First-principles data

Crystal, Space group, Case, Method, Remark, Result, observed
TiSn4O10, P-1, -, TASK, -, calculated difference between the minimum direct gap and the fundamental gap with the TASK functional 0.21 eV, -
GaSiO3, I41/a, -, r2SCAN0, -, high-frequency dielectric constant 2.60; frequency of the softest optical mode at the Brillouin-zone center 12 cm^-1; maximum zone-center phonon frequency with LO-TO splitting 1212 cm^-1, -
Cs1 H4 N2 O2 P1 (205) surface, P4₃2₁2, -, r2SCAN, -, surface energy 0.22 J/m², -
Ag3 Ba4 Zn1, Pmm2, -, r2SCAN with the coupling to phonons, -, Sommerfeld constant γ from r2SCAN 21.02 mJ/(mol K²), -
Ag2 Mg1 Si1 Te4, I4̄, "temperature: 300, mass of: Ag, mass: 24.3", "Boltzmann equation in r2SCAN+rVV10, with Ag's mass set to 24.3", -, "directionally averaged κL at 300 K from the r2SCAN phonon BTE with one element's mass altered 1.77 W/mK; maximum directional κL at 300 K from the r2SCAN phonon Boltzmann transport equation with one element's mass modified 1.88 W/mK; κ_lat along the lowest-conductivity axis (T = 300 K, BTE, r²SCAN, mass of one atomic species changed) 1.72 W/mK; κ_lat anisotropy ratio (max/min) at 300 K from the r2SCAN phonon BTE with mass substitution on a single element 1.09; isotopically pure average lattice thermal conductivity at 300 K (r2SCAN, BTE, one element's mass changed) 1.79 W/mK; mean relative phonon linewidth at 300 K (BTE, r2SCAN, one element's mass changed) 4.59 %", -
Ag2 P1 Se4, I4̄2m, -, r2SCAN, -, current spin polarization P (majority minus minority) 0.00 %; lowest intraband plasma frequency over all polarization directions 2.07 eV; ωp (maximum over directions) 2.29 eV; resistivity–MFP product 31.7 10⁻¹⁶ Ω m²; product of bulk resistivity and mean free path along the most favourable axis 29.8 10⁻¹⁶ Ω m²; ρ0λ along the worst transport axis 32.7 10⁻¹⁶ Ω m², -
La3B2N4, Immm, -, r2SCAN, -, degree of cancellation of the positive thermal expansivity contribution by negative-γ phonon modes at T = 300 K (r2SCAN meta-GGA) 0.00 %; mean linear thermal expansion coefficient at 300 K within the full quasi-harmonic approximation (r2SCAN) 8.2 ppm/°C, -
Hf2 N3 Sc1, P3̄m1, element: Hf, "a learned potential, harmonic, on a structure that the potential relaxed and DFT didn't", -, "minimum optical mode frequency at Γ from a machine-learning force field (MLFF, imaginary modes negative) 115 cm^-1; MLIP highest zone-center phonon frequency without the non-analytical correction 555 cm^-1; lowest vibrational wavenumber among modes that double the unit cell (machine-learned force field, negative when imaginary) 72 cm^-1; frequency of the most unstable phonon mode with a machine-learned interatomic potential (negative, or 0 if all modes are stable) 0 cm^-1; upper limit of the phonon spectrum predicted by an ML potential 574 cm^-1; average vibrational frequency calculated with a machine-learned force field 352 cm^-1", -
Cu1 Te2 Y1, P2/m, -, HSE06, -, calculated minimum direct energy gap 1.21 eV, -
Ca1 Mn1 Na1 O4, Pnma, -, "r2SCAN+U, at 300 K with vibrations", -, r2SCAN+U volume at 300 K including vibrational effects 14.26 Å³/atom, -
pyrochlore manganese pyroantimonate, -, -, r2SCAN, -, site magnetic moment (max.) 4.28 μ_B; magnetization 0.00 T; FM stabilisation energy against the most favourable competing order -11 meV per magnetic atom, -
N1 O1 Zr3, R3̄, -, r2SCAN, -, ρ_calc 6.99 g/cc; signed distance to the hull of all other phases (positive above) 38 meV/atom; cohesive energy 6.89 eV atom⁻¹; electronic density of states at the Fermi level N(EF) 0.50 per eV per atom, -
Os4 Sc3 Ta1 (211) surface, Im3̄m, -, r2SCAN, -, surface energy 2.73 J/m², -
As2 Ba2 Ge1, P2₁/c, -, DD-RSH-CAM with spin-orbit coupling, -, calculated energy gap 1.00 eV, -
Ni1 O10 Te2 V2, P1̄, -, a symmetry test for piezoelectricity, -, "highest thin-film figure of merit for energy harvesting (e31,f²/ε) 0.0 GPa; dh 0.0 pC/N; largest shear piezoelectric strain constant 0.0 pC/N; max. thickness-shear k² 0.0 %", -
Ca1 Pd5 Si1, P4/mmm, -, r2SCAN, -, phonon-limited resistivity at 300 K along the most conductive direction (r2SCAN) 7.74 μΩ cm, -
In5Se8, P-42m, -, r2SCAN+rVV10, the magnetic order is undecided, site magnetic moment (max.) 0.15 μ_B; magnetization 0.03 T; magnitude of the spin polarisation P at the Fermi energy 76 %; FM stabilisation energy against the most favourable competing order 0.0 meV per magnetic atom, -
Bi2Sb2Te3, R-3m, -, "r2SCAN+rVV10, Reuss's bound at 300 K", -, bulk modulus (Reuss bound) at 300 K calculated with r²SCAN 29.3 GPa, -
TlICl4, Fddd, -, r2SCAN, -, compression modulus 14 GPa, -
Fe3Ni12Rh, P4/mmm, -, r2SCAN, -, E_form -0.09 eV atom⁻¹, -
Al1 Cd1 Sb1 Te1, Pmn2₁, -, HSE06, -, static relative permittivity 11.0, -
Ba1 In2 Sb4, Pnma, -, r2SCAN, -, "κL along a at 300 K (BTE, r2SCAN) 0.68 W/mK; b-axis lattice thermal conductivity at 300 K from the Boltzmann transport equation with r2SCAN 1.32 W/mK; c-axis phonon thermal conductivity κph at T = 300 K (Boltzmann transport equation, r²SCAN meta-GGA) 0.44 W/mK; κ-weighted median phonon MFP (r2SCAN, BTE, 300 K) 15.8 nm; κL (avg., isotopically pure, 300 K, r2SCAN-BTE) 0.82 W/mK; four-phonon scattering fraction for heat-carrying modes at 300 K from the Boltzmann transport equation with r2SCAN 12.3 %", "thermal conductivity = 1.7 W/(m K) (298 K, total, ingot sample, p-type)"
Ge2 La1 Rh1, Cmcm, -, isotropic Eliashberg theory in r2SCAN, -, isotropic Migdal–Eliashberg critical temperature 1.8 K, -
Al1 Cu6 Ge1, Pmm2, -, r2SCAN, -, rigidity modulus 58 GPa; E 154 GPa, -
Ga2 S5 Sr2, Pbca, -, r2SCAN+rVV10, -, V/N 23.1 Å³/atom, volume = 23.40 Å³/atom (diffraction)
Al2 Cu3 Sc1 (112̄1) surface, P6₃/mmc, -, r2SCAN, -, surface energy 1.65 J/m², -
Ca1 Li4 Zn2, R3̄m, -, r2SCAN, -, ρ_calc 2.41 g/cc; signed distance to the hull of all other phases (positive above) 57 meV/atom; cohesive energy 1.70 eV atom⁻¹; electronic density of states at the Fermi level N(EF) 0.40 per eV per atom, -
scandium disilicate (Sc₂Si₂O₇), P2₁/c, -, r2SCAN, -, static relative permittivity 10.4, -
N3 V1 Zn2, Cmc2₁, -, "r2SCAN, of the electrons alone, at long wavelengths", -, Δn 0.135; index of refraction (n) 2.842, -
AgInTeSe, I212121, -, HSE06, -, calculated energy gap 0.95 eV, -
Ga1 S1 Sc2, Cmcm, -, r2SCAN+rVV10, -, E_form -1.45 eV atom⁻¹, -
Al3 Os2, I4/mmm, -, "the bands' velocities (r2SCAN, with PBEsol's spin-orbit correction)", -, unscreened plasma frequency ωp from the r²SCAN functional 3.80 eV, -